{"compound": "MgIr2Sn2", "space_group": "P-3m1", "method": "r2SCAN meta-GGA", "unit-cell parameter a [Å]": 4.472, "lattice parameter c [Å]": 5.428, "mass density [g/cc]": 11.41, "average nearest-neighbor distance [Å]": 2.688}
{"compound": "WCoCu", "space_group": "Imm2", "method": "HSE06 hybrid DFT", "computed bandgap [eV]": 0.00}
{"compound": "Ba2CuZnO4", "space_group": "P4/mmm", "method": "SevenNet-l3i5 (machine-learned potential)", "elastic constant C44 [GPa]": 16.48, "νH": 0.294, "longitudinal sound speed in the polycrystalline material [km s⁻¹]": 4.218, "transverse sound velocity vt of the polycrystalline aggregate [km s⁻¹]": 2.280, "Debye temperature ΘD from the average sound velocity [K]": 288.6}
{"compound": "BeZnSn2As4", "space_group": "I-4", "method": "DFT (PBEsol)", "frequency of the lowest Γ-point optical mode (negative values denote imaginary frequencies) [cm-1]": 67.67}
{"compound": "Cd6Zn2SSe7", "space_group": "P3m1", "system": "(0001)-plane biaxial strain: +3%", "method": "HSE06 hybrid DFT", "computed direct band gap [eV]": 1.618, "E(ε) − E(0) [meV per atom]": 13.23, "average in-plane stress (tensile positive) [GPa]": 2.528}
{"compound": "SrHfO3 (strontium hafnium oxide)", "space_group": "Cmcm", "system": "(001)-plane biaxial strain: -1%", "method": "DFT (PBEsol)", "computed bandgap [eV]": 3.90, "lab value": "unstrained SrHfO3 (cubic perovskite, Pm-3m): band gap 6.1 eV"}
{"compound": "Si2SeS2", "space_group": "Cc", "system": "at the lattice parameters of Ge2SeS2", "method": "revPBE0", "computed bandgap [eV]": 3.57}
{"compound": "HfMo3C4", "space_group": "Cmmm", "method": "PET-OMat-S (machine-learned potential)", "compression modulus [GPa]": 288}
{"compound": "ScCu4In", "space_group": "F-43m", "method": "PET-OMAD-S (machine-learned potential)", "longitudinal sound speed in the polycrystalline material [km s⁻¹]": 4.973, "transverse sound velocity vt of the polycrystalline aggregate [km s⁻¹]": 2.728, "Debye temperature ΘD from the average sound velocity [K]": 374.4}
{"compound": "Mg3Zn2Se2Te3", "space_group": "R3m", "system": "(10-10)-plane biaxial strain: +2%", "method": "HSE06 hybrid DFT", "computed bandgap [eV]": 1.70}
{"compound": "LuH2Cl", "space_group": "R-3m", "method": "HSE06+D3(BJ)", "formation energy per atom [eV per atom]": -1.38}
{"compound": "Pd5Ni", "space_group": "P4/mmm", "method": "OFR2", "net magnetic moment μ [μB/atom]": 0.38}
{"compound": "Ti3SiC", "space_group": "Pm-3m", "system": "at the lattice parameters of Ti3GaC", "method": "r2SCAN meta-GGA", "remark": "without LO-TO splitting", "highest phonon wavenumber at q = 0 (without LO–TO splitting) [cm-1]": 678}
{"compound": "NbCu2", "space_group": "I4/mmm", "method": "r2SCAN+SOC", "remark": "doubtful", "mean Fermi velocity ⟨vF⟩ [10⁵ m/s]": 5.178}
{"compound": "TlBiTe2", "space_group": "R3m", "method": "r2SCAN+rVV10", "average volume per atom [Å3/atom]": 35.3}
{"compound": "TiNi2Al3", "space_group": "P4/mmm", "method": "DFT (PBEsol)", "(ρλ)_c [10⁻¹⁶ Ω m²]": 19.05}
{"compound": "YZnSn2", "space_group": "P4/nmm", "method": "optB88-vdW+U", "N(E) within ~0.2 eV of EF [states/eV per atom]": 0.410}
{"compound": "MgHg3STe3", "space_group": "Amm2", "method": "optPBE-vdW", "average volume per atom [Å3/atom]": 34.1}
{"compound": "AlSiP", "space_group": "P3m1", "system": "-4.5% [0001] uniaxial strain", "method": "DFT (PBEsol)", "computed direct band gap [eV]": 1.210}
{"compound": "LiZn2ScSe4", "space_group": "I-42m", "system": "on the lattice of LiZn2GaSe4", "method": "HSE06 hybrid DFT", "average nearest-neighbor distance [Å]": 2.459, "average of the 4 shortest interatomic distances from the Sc site [Å]": 2.537}
{"compound": "τ-manganese aluminum", "space_group": "P4/mmm", "system": "-1% [100] uniaxial strain", "method": "r2SCAN+rVV10", "N(E) within ~0.2 eV of EF [states/eV per atom]": 0.499, "mean Fermi velocity ⟨vF⟩ [10⁵ m/s]": 5.539, "spin polarization around the Fermi energy [%]": -43.62, "maximum spin magnetic moment on a single atom [Bohr magnetons]": 2.866, "E(ε) − E(0) [meV per atom]": 0.964, "uniaxial stress (tension positive) [GPa]": -2.418, "lab value": "unstrained MnAl (τ, P4/mmm): ordered moment 1.94 μB (for Mn)"}
{"compound": "1T-HfSe2", "space_group": "P-3m1", "system": "+5.4% shear strain between [1-100] and [11-20]", "method": "vdW-DF3-opt1", "remark": "doubtful: the gap is so narrow that the bands may be crossed or inverted", "computed direct band gap [eV]": 1.022, "lab value": "unstrained HfSe2 (1T, P-3m1): smallest direct gap 2.02 eV (reflectivity)"}
{"compound": "Sc2N", "space_group": "I41/amd", "method": "HSE06 hybrid DFT", "N(E) within ~0.2 eV of EF [states/eV per atom]": 0.759}
{"compound": "Mg5SSe4", "space_group": "I4/mmm", "system": "(001)-plane biaxial strain: +0.75%", "method": "r2SCAN meta-GGA", "average volume per atom [Å3/atom]": 20.1}